Computed values

Q: What does r2SCAN+SOC give for a neutral Ga-on-Pd antisite in LaPdGaN (P4/nmm) (32-atom cell)?
A: The density of states N(E) averaged over approximately E_F ± 0.4 eV is 0.317 states/eV per atom.

Task: estimate the r2SCAN+SOC result for a (11-20) slab of Sc2AuGa3 (P3m1) (10.8 Å slab).
Answer: density of states N(E) averaged over approximately E_F ± 0.2 eV 0.507 states/eV per atom

Task: estimate the GGA-PBEsol result for a (11-20) slab of Mg2Cd3S4Se (R3m) (8.2 Å slab).
Answer: EA 4.0 eV

Task: estimate the HSE12 result for Y2SeSTe (Imm2).
Answer: average volume per atom 31 A^3/atom

As measured, TaN (P6/mmm) has a volume of 11.28 Å³/atom (diffraction).
Q: What does r²SCAN give for TaN (I41md)?
A: The average volume per atom is 11 A^3/atom.

Q: What does HSE06 give for a (010) slab of Hf2Ti3Ge4 (P21/c) (10.3 Å slab)?
A: The computed band-gap energy is 0.0 eV.

Q: What does HSE03 give for the neutral point defect C_Al in TiMoAlC (P63mc) (calculated in a cell of 32 atoms)?
A: The density of states N(E) averaged over approximately E_F ± 0.4 eV is 0.374 states/eV per atom.

Q: What does r²SCAN give for Cu3NiTeSe3 (R3m)?
A: The E_form is -0.2 eV/atom.

Q: What does GGA-PBEsol give for a (100) slab of Y2Zn2Al (around 10 Å in thickness, indices relative to the ordered structure's axes, outermost Y exchanged for Sc)?
A: The work function Φ is 3.3 eV.

Task: estimate the MACE-MPA-0+D3(BJ) (machine-learned potential) result for LuSc5IrO12 (P1).
Answer: E_form -3.2 eV/atom

Q: What does rev-vdW-DF2+SOC give for a (0001) slab of FeCo4 (film thickness ~8 Å, {111}-oriented with respect to the parent cubic axes)?
A: The density of states N(E) averaged over approximately E_F ± 0.2 eV is 1.089 states/eV per atom, the largest atomic spin magnetic moment is 2.602 μ_B and the magnitude of the largest atomic orbital magnetic moment is 0.107 μ_B.

Q: What does r²SCAN give for a (10-10) slab of Zr3O (R-3c) (4.8 Å slab)?
A: The surface energy per unit area is 1.9 J m-2.